According to SevenNet-0 (machine-learned potential), Rb₃LaF₆ in C2/m, no. 12 (remark: without LO-TO splitting) has a highest Γ-point phonon frequency of 411 1/cm. At the r2SCAN+D3(BJ)-ATM level, Mg4SiGeO8 in P3m1 (remark: without LO-TO splitting) shows a highest Γ-point phonon frequency of 959 1/cm. According to DFT (r2SCAN), Na2TlInBr4 in P2/m (+3% uniaxial strain along [100]) (remark: without LO-TO splitting) has a highest Γ-point phonon frequency of 150 1/cm. At the PBEsol+D3(BJ)-ATM level, AuAgCl6 in R-3 (-1.5% biaxial strain in the (0001) plane, other dimensions held) (remark: without LO-TO splitting) shows a highest Γ-point phonon frequency of 320 1/cm. According to HSEsol, WCu₂ in I4/mmm, no. 139 (remark: without LO-TO splitting) has a highest Γ-point phonon frequency of 242 1/cm. At the DFT (PBEsol) level, In₂Pd₃Zn in P4/mmm, no. 123 (remark: without LO-TO splitting) shows a highest Γ-point phonon frequency of 174 1/cm. At the DFT (r2SCAN) level, Nb₂Pd₃ in Immm, no. 71 (+3% axial strain along [010] at fixed cross-section) (remark: without LO-TO splitting) shows a highest Γ-point phonon frequency of 190 1/cm. According to MACE-MPA-0 (machine-learned potential), Sr2Li2CoO2S2 in I4/mmm (+1.5% uniaxial strain along [001]) (remark: doubtful: it relaxed to a cell whose proportions differ from the given one's by over 8%; without LO-TO splitting) has a highest Γ-point phonon frequency of 484 1/cm. According to DFT (PBEsol), Pt2Au3 in R-3m (+2% biaxial strain in the (0001) plane, other dimensions held) (remark: without LO-TO splitting) has a highest Γ-point phonon frequency of 156 1/cm. According to hybrid DFT (HSE06), BaPdCdGa in R3m (remark: without LO-TO splitting) has a highest Γ-point phonon frequency of 160 1/cm. At the PET-OMat-S+D3(BJ) (machine-learned potential) level, BAlAs₂ in Pmm2, no. 25 (remark: without LO-TO splitting) shows a highest Γ-point phonon frequency of 636 1/cm. At the DFT (r2SCAN) level, ZnCd4SSe4 in Imm2 (+3% shear strain between [100] and [010]) (remark: without LO-TO splitting) shows a highest Γ-point phonon frequency of 270 1/cm. According to SOGGA, cinnabar-type CdTe (remark: without LO-TO splitting) has a highest Γ-point phonon frequency of 175 1/cm. Experimentally, CdTe (F-43m) has a highest zone-centre phonon of 141 cm⁻¹ (Raman scattering). At the PET-OMAD-S (machine-learned potential) level, HfWTiN₃ in P3̄m1, no. 164 (remark: without LO-TO splitting) shows a highest Γ-point phonon frequency of 591 1/cm. At the hybrid DFT (HSE06) level, ScPt2Ni in P4/mmm (remark: without LO-TO splitting) shows a highest Γ-point phonon frequency of 250 1/cm. According to DFT (PBEsol), MgAu₂Al in P4/mmm, no. 123 (remark: without LO-TO splitting) has a highest Γ-point phonon frequency of 271 1/cm. According to rev-vdW-DF2, 2H-CdI2 in P-3m1 (remark: without LO-TO splitting) has a highest Γ-point phonon frequency of 130 1/cm. According to DFT (PBEsol), RbGe in P6̄2m, no. 189 (remark: without LO-TO splitting) has a highest Γ-point phonon frequency of 349 1/cm. According to PET-OMAD-S+D3(BJ) (machine-learned potential), MgBi4O8 in P-1 (+2% biaxial strain in the (001) plane, other dimensions held) (remark: without LO-TO splitting) has a highest Γ-point phonon frequency of 530 1/cm. At the PET-OMat-S (machine-learned potential) level, LaSc₅Al₄ in P4/mmm, no. 123 (remark: without LO-TO splitting) shows a highest Γ-point phonon frequency of 277 1/cm. According to PET-MAD-S 1.6 (machine-learned potential), ordered KBeAs₀.₂₅P₀.₇₅ in Imm2, no. 44 (remark: without LO-TO splitting) has a highest Γ-point phonon frequency of 628 1/cm. At the DFT (r2SCAN) level, delta1-MoN (remark: without LO-TO splitting) shows a highest Γ-point phonon frequency of 504 1/cm. At the DFT (PBEsol) level, tetragonal ZrO₂ (remark: without LO-TO splitting) shows a highest Γ-point phonon frequency of 641 1/cm. In the lab, it shows a highest zone-centre phonon of 648 cm⁻¹ (tetragonal, powder, Raman spectroscopy). At the PET-OMat-S (machine-learned potential) level, ThNBr in P4/nmm, no. 129 (remark: doubtful: it relaxed to a cell whose proportions differ from the given one's by over 8%; without LO-TO splitting) shows a highest Γ-point phonon frequency of 578 1/cm. At the vdW-DF-C09 level, Rb₂TeCl₂Br₄ in I4/m, no. 87 (remark: without LO-TO splitting) shows a highest Γ-point phonon frequency of 265 1/cm. According to DFT (r2SCAN), wurtzite ZnSe in P63mc (-3% biaxial strain in the (10-10) plane) (remark: without LO-TO splitting) has a highest Γ-point phonon frequency of 234 1/cm. Experimentally, unstrained ZnSe (zinc blende, F-43m) has a highest zone-centre phonon of 205 cm⁻¹ (powder, 300 K, Raman scattering). At the PET-OMat-S+D3(BJ) (machine-learned potential) level, YAgSe₂ in P3̄m1, no. 164 (remark: without LO-TO splitting) shows a highest Γ-point phonon frequency of 211 1/cm. According to DFT (r2SCAN), Hf₃In in Pm3̄n, no. 223 (under 6 GPa) (remark: without LO-TO splitting) has a highest Γ-point phonon frequency of 219 1/cm. At the DFT (PBEsol) level, CsSbSe2 in R3m (remark: without LO-TO splitting) shows a highest Γ-point phonon frequency of 175 1/cm. According to rVV10, TaWSe₃S in Pm, no. 6 (biaxially strained by +1.5% in the (001) plane, cell otherwise fixed) (remark: without LO-TO splitting) has a highest Γ-point phonon frequency of 336 1/cm. At the DFT (PBEsol) level, La₂Al₂Se in R3̄m, no. 166 (remark: without LO-TO splitting) shows a highest Γ-point phonon frequency of 405 1/cm. At the DFT (PBEsol) level, Pb₃Sn₂S₂Se₃ in R3m, no. 160 (-1% equibiaxial strain in (112̄0)) (remark: without LO-TO splitting) shows a highest Γ-point phonon frequency of 223 1/cm.